Computed values

- fluorite-type CoSi2 in Fm-3m, #225: PBE volume per atom 12.9 Å³/atom [experiment: volume 12.87 Å³/atom (diffraction)]